| Formula | Space group | System | Theory | Remark | Result | expt. |
|---|---|---|---|---|---|---|
| CsFe$_{2}$SiAs | I4mm, No. 107 | ↑↓↑↓ spin stacking of (100) planes | SCAN | - | net moment 0.00 μB/atom | - |
| cubic BaSnO3 | Pm-3m | +1.5% uniaxial strain along [110] | PBEsol | - | energy relative to the unstrained cell 2.254 meV/atom; uniaxial stress, positive in tension 3.526 GPa | - |
| V2WC3 | I4/mmm | - | PBE | - | energy of formation -0.27 eV/atom | - |
| MnFe$_{2}$Al | I4/mmm, No. 139 | (100) plane strained biaxially by +1.5% | PBEsol | - | highest zone-centre vibration of the computed cell 399.3 cm⁻¹; largest spin moment on one atom 2.130 μB; energy relative to the unstrained cell 7.354 meV/atom; mean in-plane stress, positive in tension 6.922 GPa | - |
| Ta$_{2}$Mo$_{2}$O$_{11}$ | R$\bar{3}$m, No. 166 | uniaxial ε_[11$\bar{2}$0] = +2.25%, ε$_{⊥}$ = 0 | PBE+D3(BJ) | - | energy relative to the unstrained cell 3.359 meV/atom; uniaxial stress, positive in tension 3.401 GPa | - |
| KSrCO$_{3}$F | P$\bar{6}$m2, No. 187 | - | PBEsol | - | volume 15.8 Å³/atom | volume 16.07 Å³/atom (293 K, diffraction) |
| AlGaSb$_{2}$ | P3m1, No. 156 | - | PBE+D3(BJ) | - | calculated band gap 0.23 eV | - |
| Pt$_{2}$Si$_{3}$ | P6$_{3}$/mmc, No. 194 | (0001) plane strained biaxially by -0.8% | PBE | - | density of states within about 0.2 eV of the Fermi level 0.307 states/eV per atom; energy relative to the unstrained cell 2.113 meV/atom; mean in-plane stress, positive in tension -2.603 GPa | - |
| K$_{2}$AgF$_{4}$ (potassium tetrafluoroargentate(II)) | I4/mmm, No. 139 | (110) plane strained biaxially by -1.5% | r2SCAN | - | volume 17.3 Å³/atom | unstrained K2AgF4 (Cmce): volume 17.95 Å³/atom (200 K, diffraction) |
| Ba$_{2}$TiRuO$_{6}$ | P4/mmm, No. 123 | - | TPSS | - | density of states within about 0.2 eV of the Fermi level 0.324 states/eV per atom; spin polarisation near the Fermi level 20.62 %; largest spin moment on one atom 0.732 μB | - |
| β-silicon nitride | - | uniaxial ε_[11$\bar{2}$0] = +4.5%, ε$_{⊥}$ = 0 | GFN1-xTB (tight binding) | - | energy relative to the unstrained cell 22.18 meV/atom; uniaxial stress, positive in tension 13.65 GPa | - |
| AlTaO$_{4}$ (aluminium tantalate) | P$\bar{4}$m2, No. 115 | - | revPBE | doubtful | mean electron mass 0.83 m_e | - |
| Ba$_{2}$C | R$\bar{3}$m, No. 166 | same cell size and shape as Ba$_{2}$N | PBE+D3(BJ) | doubtful | density of states within about 0.2 eV of the Fermi level 0.892 states/eV per atom | - |
| TaVO$_{5}$ | C2/m, No. 12 | - | PBE | - | calculated smallest direct gap 1.662 eV | - |
| W (tungsten) | Im$\bar{3}$m, No. 229 | - | r2SCAN | - | volume 16.0 Å³/atom | volume 15.85 Å³/atom (diffraction) |
| MgSiP$_{2}$ (magnesium silicon phosphide) | R$\bar{3}$m, No. 166 | - | PET-MAD-S 1.6 (machine-learned potential) | - | volume 16.6 Å³/atom | MgSiP2 (I-42d): volume 20.65 Å³/atom (diffraction) |
| HfTa2Nb3C6 | Cm | +1.5% biaxial strain in the (100) plane | PBE | - | density of states within about 0.4 eV of the Fermi level 0.324 states/eV per atom | - |
| Fe3Mn6GeSi2 | P-3m1 | -0.75% biaxial strain in the (0001) plane | PBEsol | - | lattice constant a 3.905 Å; lattice constant c 9.686 Å; density 8.127 g/cm³; mean distance to the nearest neighbour 2.390 Å; shortest distance from Mn to its first shell of neighbours 2.385 Å; longest distance from Mn to its first shell of neighbours 2.820 Å | - |
| TiSi$_{2}$O$_{6}$ | C222, No. 21 | - | PBEsol | - | lattice constant a 5.154 Å; lattice constant b 9.428 Å; lattice constant c 5.822 Å; density 2.349 g/cm³; mean distance to the nearest neighbour 1.642 Å; shortest distance from Si to its first shell of neighbours 1.618 Å | - |
| Sc2GaN3 | P-3m1 | +2.4% biaxial strain in the (0001) plane, other dimensions held | r2SCAN | - | mean distance to the nearest neighbour 2.228 Å; shortest distance from Sc to its first shell of neighbours 2.249 Å; longest distance from Sc to its first shell of neighbours 2.270 Å | - |
| HfCl$_{3}$ (hafnium trichloride) | R$\bar{3}$, No. 148 | - | rSCAN | doubtful: it includes the strain energy of another functional's geometry | energy relative to the P-31m structure -0.06 meV/atom | - |
| In$_{2}$GaAlP$_{4}$ | Cm, No. 8 | (001) plane strained biaxially by -2% | r2SCAN | - | lowest optical phonon at the zone centre (negative if imaginary) 56.24 cm⁻¹; mean electronic relative permittivity 8.890; long-wavelength refractive index (mean over directions) 2.982 | - |
| Mg$_{4}$GeSiO$_{8}$ | C2/m, No. 12 | - | r2SCAN | - | mean electron mass 0.36 m_e | - |
| Ge$_{2}$CO$_{2}$ | I$\bar{4}$m2, No. 119 | (001) plane strained biaxially by -0.5% | PBE+D3 | - | calculated smallest direct gap 1.420 eV | - |
| Si$_{2}$GeO$_{6}$ | C2, No. 5 | - | PBEsol | - | volume 13.0 Å³/atom | - |
| KLiNb2O6 | R3 | -3% biaxial strain in the (0001) plane, other dimensions held | PBE | - | energy relative to the unstrained cell 23.24 meV/atom; mean in-plane stress, positive in tension -8.080 GPa | - |
| pyrochlore Co$_{2}$Sb$_{2}$O$_{7}$ | - | - | r2SCAN | - | net moment 0.00 μB/atom | - |
| SrCaRu$_{2}$O$_{6}$ | I$\bar{4}$2m, No. 121 | -2% strain applied along the [100] axis | r2SCAN | - | volume 11.7 Å³/atom | - |
| HfSn$_{3}$O$_{8}$ | P2, No. 3 | same cell size and shape as HfTi$_{3}$O$_{8}$ | PBE | - | static permittivity 20.1 | - |
| MgCdSn$_{2}$P$_{4}$ | I$\bar{4}$, No. 82 | (001) plane strained biaxially by +2% | PBEsol | - | volume 25.3 Å³/atom | - |
| body-centered cubic potassium metal | - | - | r²SCAN+D3(BJ) | - | volume 74.1 Å³/atom | volume 72.23 Å³/atom (78 K, diffraction) |
| Nb$_{5}$C$_{2}$N$_{3}$ | Immm, No. 71 | (001) plane strained biaxially by -1.2% | PBE | - | longest distance from N to its first shell of neighbours 2.279 Å; strain normal to the (001) plane 1.103 % | - |